Simulation summary

With PET-MAD-S 1.6 (machine-learned potential), we obtain for SnAsTe3 in P21/m a formation energy from the elements of -0.09 eV per atom.

With HSE06 hybrid DFT, we obtain for CaCo2Ge2 in I4/mmm, tetragonal a formation energy from the elements of -0.26 eV per atom.

With PET-OMat-S (machine-learned potential), we obtain for CaBiSeS in R3m a formation energy from the elements of -0.94 eV per atom.

Calculations on ScPd6Si2 in P-62m, hexagonal with r2SCAN+rVV10 yield a formation energy from the elements of -0.63 eV per atom.

Calculations on InMnGaBr6 in P312, trigonal with DFT-LDA yield a formation energy from the elements of -0.91 eV per atom.

With GGA-PBEsol, we obtain for LaYCu2Ni2 in P-3m1 a formation energy from the elements of -0.26 eV per atom.

Calculations on Pt2Ni in Immm, orthorhombic (ferromagnetic configuration) with RPA@PBEsol (remark: doubtful: it includes the strain energy of another functional's geometry) yield a formation energy from the elements of -0.06 eV per atom.

With OFR2, we obtain for Fe3Al in I4/mmm, tetragonal (ferromagnetic configuration) (remark: doubtful: it includes the strain energy of another functional's geometry) a formation energy from the elements of -0.17 eV per atom. When Fe3Al (Fm-3m) is measured, the formation enthalpy is -78 kJ/mol (assessed experimental data).

Calculations on Cd4ZnHgS6 in P1, triclinic with r2SCAN meta-GGA yield a formation energy from the elements of -0.72 eV per atom.

With r2SCAN meta-GGA, we obtain for Ni3In2Te2 in C2/m, monoclinic a formation energy from the elements of -0.22 eV per atom.

Calculations on Li2MgSn in F-43m, cubic with HSE06 hybrid DFT yield a formation energy from the elements of -0.40 eV per atom.

Calculations on SrSbO3 in C2/m with SevenNet-l3i5 (machine-learned potential) yield a formation energy from the elements of -2.03 eV per atom.